Calculated properties

formula	symmetry	theory	volume [Å³ per atom]	experiment
γ-manganese dioxide	C2/m, monoclinic	r2SCAN+U	10	volume 9.73 Å³/atom (diffraction)